First-principles data

With PET-MAD-S 1.6 (machine-learned potential), we obtain for CsNbI6 (No. 166) an elastic tensor component C11 of 16.68 GPa, an elastic tensor component C12 of 7.85 GPa, an elastic tensor component C13 of 2.47 GPa, an elastic tensor component C33 of 18.46 GPa and an elastic tensor component C44 of -2.87 GPa.

With PBEsol, we obtain for Sr2AuZn (R3m) a cell volume per atom of 33.5 A^3/atom.

Calculations on Sr6Ag3AlSn2 (No. 5) (+2% uniaxial strain along [001], other dimensions held) with r2SCAN (remark: without LO-TO splitting) yield a highest-frequency Γ mode without LO–TO splitting of 210 cm⁻¹.

Calculations on In5P4Sb (Imm2) with r2SCAN yield an a-axis length of 4.266 Å, a cell length b of 21.35 Å, a c-axis length of 6.022 Å, a volumetric mass density of 4.964 g/cm³, a mean distance to the closest neighbouring atom of 2.582 Å and a distance from indium to the closest atom in its first coordination shell of 2.555 Å.

Calculations on Al4BNAs4 (R3m) with PET-OMat-S (machine-learned potential) yield an E_form of -0.26 eV per atom.

With PBEsol, we obtain for YZr2Al6 (No. 191) an elastic tensor component C33 of 160.9 GPa, an elastic tensor component C44 of 88.94 GPa, a Poisson's ratio (Voigt–Reuss–Hill average) of 0.202, a polycrystalline longitudinal elastic wave velocity v_l of 6.859 km s⁻¹, an isotropic aggregate V_S of 4.190 km s⁻¹ and a Debye characteristic temperature from elastic data of 521.1 K.

Calculations on A15 Cr3Ge (-4.5% biaxial strain in the (111) plane, other dimensions held) with CHGNet 0.3.0 (machine-learned potential) yield a softest optical mode frequency at q = 0 (negative if unstable) of 112.3 cm⁻¹.

Calculations on 1T-SnSe2 with r2SCAN+rVV10 yield a cell volume per atom of 26.3 A^3/atom. As measured, SnSe2 (P-3m1) has a volume of 25.74 Å³/atom (diffraction).

With HSE06, we obtain for PdCuAsS (No. 129) an E_form of -0.09 eV per atom.

Calculations on YCo3B2 (No. 191) with HSE06 yield a theoretical band gap of 0.00 eV. Experiment gives it a band gap of 0 eV (a metal, no gap).

Calculations on Cd3HgTe4 (No. 160) with r2SCAN yield an a-axis length of 4.641 Å, a c-axis length of 45.42 Å, a volumetric mass density of 6.162 g/cm³ and a mean distance to the closest neighbouring atom of 2.840 Å.

With r2SCAN, we obtain for MgLi2SiSe4 (No. 121) a theoretical min. direct gap of 2.909 eV.